{"formula": "Zr6NiIn2", "sg": "P-62m, No. 189", "xc": "r2SCAN", "formation energy per atom [eV/atom]": -0.3}
{"formula": "Cd4S2SeTe", "sg": "P3m1, No. 156", "xc": "r2SCAN", "hole eff. mass (directional harmonic avg.) [m_0]": 0.316}
{"formula": "YInI", "sg": "P-3m1", "xc": "HSE06+D3(BJ)", "calculated band gap Eg [eV]": 0.0}
{"formula": "Y2Pt4PbGa", "sg": "P312, No. 149", "xc": "r2SCAN", "average volume per atom [Å3/atom]": 20}
{"formula": "TaIrCo4", "sg": "F-43m, No. 216", "xc": "MACE-MPA-0 (machine-learned potential)", "modulus of rigidity (Hill average) [GPa]": 102.3, "polycrystalline Young's modulus (Hill) [GPa]": 269.0, "elastic tensor component C11 [GPa]": 386.8, "elastic tensor component C12 [GPa]": 170.0, "elastic tensor component C44 [GPa]": 98.38, "polycrystalline Poisson's ratio ν (Hill average)": 0.315}
{"formula": "Y3In4Al2", "sg": "C2/m, No. 12", "xc": "HSE06", "calculated band gap Eg [eV]": 0.0}
{"formula": "Sc3InO", "sg": "Pm-3m", "case": "+1.5% uniaxial strain along [111], other dimensions held", "xc": "LAK", "calculated band gap Eg [eV]": 0.0}
{"formula": "Co2AlSi2", "sg": "P-3m1, No. 164", "case": "+1.12% shear deformation between [1-100] and [11-20]", "xc": "PBEsol", "calculated band gap Eg [eV]": 0.0}
{"formula": "KNaZn3O4", "sg": "Cm, No. 8", "case": "+1.5% equibiaxial strain in (001)", "xc": "PBEsol", "strain-induced change in total energy [meV/atom]": 1.686, "half-trace of the in-plane stress tensor (compression negative) [GPa]": 1.431}
{"formula": "HfAlNbN3", "sg": "P3m1, No. 156", "xc": "HSE12s", "calculated band gap Eg [eV]": 0.0}
{"formula": "V8CrMo3", "sg": "C2/m, No. 12", "xc": "MACE-MPA-0 (machine-learned potential)", "remark": "without LO-TO splitting", "top zone-centre optical mode [cm⁻¹]": 292}
{"formula": "Ca2CoOsO6", "sg": "I4/m, No. 87", "xc": "r2SCAN", "average volume per atom [Å3/atom]": 11}
{"formula": "PuAl3", "sg": "Pm-3m", "case": "+3% biaxial strain in the (001) plane", "xc": "LDA", "average volume per atom [Å3/atom]": 19}
{"formula": "ZnGaNO", "sg": "Pca2_1, No. 29", "case": "+3% strain along [100], no Poisson relaxation", "xc": "PET-OMat-S (machine-learned potential)", "strain-induced change in total energy [meV/atom]": 8.199, "longitudinal stress in uniaxial tension (+) or compression (−) [GPa]": 7.154}
{"formula": "LaLuAu2O6", "sg": "R32", "case": "on the lattice of LaLuCu2O6", "xc": "HSE06", "calculated band gap Eg [eV]": 0.0}
{"formula": "Au5Cu3", "sg": "I4mm, No. 107", "case": "under 8 GPa pressure", "xc": "HSE06", "calculated band gap Eg [eV]": 0.0}
{"formula": "LaTiNi", "sg": "Pnma", "xc": "PBEsol", "formation energy per atom [eV/atom]": -0.1}
{"formula": "La3YIn4", "sg": "P4/mmm, No. 123", "case": "[100] axis strained uniaxially by +3%", "xc": "r2SCAN", "average volume per atom [Å3/atom]": 30}
{"formula": "C6H22Cl4N2Sn", "sg": "P-1, No. 2", "xc": "PET-MAD-S 1.6+D3(BJ) (machine-learned potential)", "average volume per atom [Å3/atom]": 10, "experimental value": "volume = 10.92 Å³/atom (297 K, diffraction)"}
{"formula": "C24H18N6", "sg": "P-1", "case": "-1.2% biaxial strain in the (010) plane", "xc": "rVV10", "remark": "doubtful: the gap is so narrow that the bands may be crossed or inverted", "calculated Eg^dir [eV]": 0.187}
{"formula": "CuSnNS", "sg": "R-3m, No. 166", "xc": "HSE06", "calculated band gap Eg [eV]": 0.0}
{"formula": "Mg3Y3AuSi2", "sg": "P-62m, No. 189", "xc": "r2SCAN", "bulk elastic modulus [GPa]": 79}
{"formula": "Au2InSn", "sg": "P4/mmm, No. 123", "case": "at the lattice parameters of Au2AgSn", "xc": "TM", "density of states N(E) averaged over approximately EF ± 0.2 eV [states/eV per atom]": 0.402}
{"formula": "FeAu8", "sg": "I4/mmm", "xc": "rMS-RPBEl", "density of states N(E) averaged over approximately EF ± 0.2 eV [states/eV per atom]": 0.482, "spin polarisation near the Fermi level [%]": -42.47, "largest atomic spin magnetic moment [μ_B]": 3.220}
{"formula": "MnFe2Co3", "sg": "C2/m, No. 12", "xc": "MACE-MPA-0 (machine-learned potential)", "average volume per atom [Å3/atom]": 11}
{"formula": "Ni5PbAs", "sg": "P4/mmm, No. 123", "xc": "HSE06", "density of states N(E) averaged over approximately EF ± 0.2 eV [states/eV per atom]": 0.393}
{"formula": "SrAg4Zn", "sg": "P-6m2", "case": "+3% biaxial strain in the (0001) plane", "xc": "HSE06", "calculated band gap Eg [eV]": 0.0}
{"formula": "Pb3CdTe4", "sg": "R-3m, No. 166", "case": "+2.4% equibiaxial strain in (0001)", "xc": "PBEsol", "hole eff. mass (directional harmonic avg.) [m_0]": 0.215, "strain-induced change in total energy [meV/atom]": 6.683, "half-trace of the in-plane stress tensor (compression negative) [GPa]": 1.378}
{"formula": "V5Ir", "sg": "Cmmm, No. 65", "xc": "r2SCAN", "density of states N(E) averaged over approximately EF ± 0.2 eV [states/eV per atom]": 0.736}
{"formula": "D022 tantalum trialuminide", "xc": "HSE06", "density of states N(E) averaged over approximately EF ± 0.2 eV [states/eV per atom]": 0.101}
{"formula": "Co4PdNi", "sg": "Amm2, No. 38", "xc": "PBEsol", "magnetization M [Bohr magnetons per atom]": 1.3}
{"formula": "CH7N7O4", "sg": "Pc, No. 7", "case": "under 4.5 GPa pressure", "xc": "rVV10", "average volume per atom [Å3/atom]": 8, "experimental value": "CH7N7O4 (Pc) at ambient pressure: volume = 9.59 Å³/atom (293 K, diffraction)"}